Computed values

crystal & space group & case & theory & remark & result & lab value \\
\hline
NiCoRuSi$_6$ & P3m1, #156 & +1.5% biaxial strain in the (0001) plane, other dimensions held & r2SCAN+rVV10 & - & density of states within about 0.2 eV of the Fermi level 0.307 states/eV per atom & - \\
CoCdO$_2$ & R$\bar{3}$m, #166 & - & LDA+U & - & magnetic moment 0.75 μB/atom & - \\
LaH3 & Fm-3m & +0.5% uniaxial strain along [110] & LDA (VWN) & doubtful & density of states within about 0.2 eV of the Fermi level 0.036 states/eV per atom & - \\
TaFeBa$_2$O$_6$ & P4/mmm, #123 & - & PET-OMat-S (machine-learned potential) & without LO-TO splitting & highest zone-center phonon 688 cm-1 & - \\
Ag3Cl2Br & Immm & - & GFN1-xTB (tight binding) & without LO-TO splitting & highest zone-center phonon 185 cm-1 & - \\
ScYSi$_2$O$_7$ & C2, #5 & +1.5% biaxial strain in the (001) plane & DFT-PBE & - & longest distance from Sc to its first shell of neighbours 2.159 Å; strain normal to the (001) plane -1.550 % & - \\
NbHfPb$_2$O$_6$ & P4/mmm, #123 & -1.2% biaxial strain in the (110) plane & DFT-PBEsol & - & volume 13.4 Å³/atom & - \\
Pb2HfTiO6 & R3m & - & DFT-PBEsol & - & hole mass (harmonic mean over directions) 0.629 m_e & - \\
Bi$_2$Te$_2$Se & R3m, #160 & +1.6% uniaxial strain along [1-100], other dimensions held & PBE+D3(BJ) & - & electron effective mass 0.11 m_e & - \\
NiPtIr$_2$Si$_4$ & Pm, #6 & - & AM05 & - & density of states within about 0.2 eV of the Fermi level 0.230 states/eV per atom & - \\
Sn2SeTe & R-3m & - & DFT-PBE & without LO-TO splitting & highest zone-center phonon 122 cm-1 & - \\
ZrMgSb$_2$ & R$\bar{3}$m, #166 & - & DFT (LDA) & - & density of states within about 0.2 eV of the Fermi level 0.369 states/eV per atom; mean Fermi velocity 5.550 10⁵ m/s & - \\
HfZr2SnS8 & I-4 & - & DFT-PBEsol & - & volume 20.3 Å³/atom & - \\
C15 Ir$_2$Y & - & -0.5% biaxial strain in the (001) plane & LDA (VWN) & - & density of states within about 0.2 eV of the Fermi level 0.594 states/eV per atom & - \\
A15 Ta$_3$Ge & - & - & revTPSS & - & calculated band gap 0.00 eV & band gap 0 eV (A15 (Cr3Si type), a metal, no gap) \\
GeSiS2Se2 & C2 & -0.5% uniaxial strain along [001] & DFT (LDA) & - & longest distance from Ge to its first shell of neighbours 2.357 Å; mean transverse strain 0.096 % & - \\
Sn$_2$Au$_3$Sb$_2$ & Cm, #8 & - & DFT-PBEsol & - & volume 23.2 Å³/atom & - \\
BiCrO3 & R32 & -1% uniaxial strain along [0001] & DFT-PBEsol & - & volume 12.6 Å³/atom & unstrained BiCrO3 (C2/c): volume 11.79 Å³/atom (130 K, diffraction) \\
ordered GaTe$_{0.25}$Se$_{0.375}$S$_{0.375}$ & Cm, #8 & - & r2SCAN+D3(BJ) & - & volume 24.9 Å³/atom & - \\
Cs$_3$Cl$_2$Br & Immm, #71 & - & vdW-DF-cx & - & lowest optical phonon at the zone centre (negative if imaginary) 39.47 cm⁻¹ & - \\
Cu$_{10}$ScSr & P6/mmm, #191 & - & RPBE & - & density of states within about 0.4 eV of the Fermi level 0.506 states/eV per atom & - \\
Heusler TiRu2Al & Fm-3m & - & RPBE & - & bulk modulus 196 GPa & - \\
ZnPbTe$_2$ & I4/mcm, #140 & at 8 GPa & CHGNet 0.3.0 (machine-learned potential) & - & volume 25.5 Å³/atom & - \\
MgCaAsI & Pmm2, #25 & +2% biaxial strain in the (001) plane & GW (G0W0@PBE) & - & calculated smallest direct gap 2.318 eV & - \\